According to PBE, SrCaPt6O8 (Pm-3) has a calculated VBM–CBM gap of 0.00 eV.

According to SCAN, 2H-aluminum nitride has a calculated VBM–CBM gap of 4.85 eV. In the lab, it shows a band gap of 6.2 eV (wurtzite, 300 K, direct).

At the PBEsol level, MnFeCo (I4mm) (remark: doubtful) shows a cell length a of 2.421 angstrom and a lattice constant c of 10.40 angstrom.

According to PBE, a Ca$_3$BN$_3$(110) slab (No. 123) (film thickness 10.1 Å) has a CBM depth below vacuum of 2.03 eV.

According to revPBE+D3(BJ), BiSbSe$_2$Te (No. 160) has a mean atomic volume of 28.1 Å3/atom.

According to LDA, the (110) surface of IrPtGeSi (Pmc21) (9.3 Å film) has a work function φ of 4.81 eV.

At the PBE level, a NaCl-type sodium iodide(110) slab (film thickness 6.8 Å) shows a calculated lowest direct band-gap energy E$_{dir}$ of 2.973 eV. Experiment gives bulk NaI (Fm-3m) a band gap of 6.0 eV.

At the PBEsol level, the (010) surface of FeAsS (P21/c) (14.0 Å film) (remark: doubtful: the gap is so narrow that the bands may be crossed or inverted) shows a calculated lowest direct band-gap energy E$_{dir}$ of 0.116 eV. When bulk FeAsS (P21/c) is measured, the band gap is 0.78 eV.

According to WC, the (110) surface of MnZn (Pm-3m) (6.2 Å film) has a work function φ of 4.74 eV.

At the PBE level, a (100) film of Ni2GeSi (about 9 Å thick) shows a density of states N(E) averaged over approximately E$_F$ ± 0.2 eV of 0.391 states/eV per atom.

At the BLYP level, an alpha-titanium(III) oxide(10-11) slab (film thickness 4.2 Å) shows a CBM depth below vacuum of 2.83 eV.

At the PBE level, K2PtS2 (Immm) shows a calculated lowest direct band-gap energy E$_{dir}$ of 1.918 eV.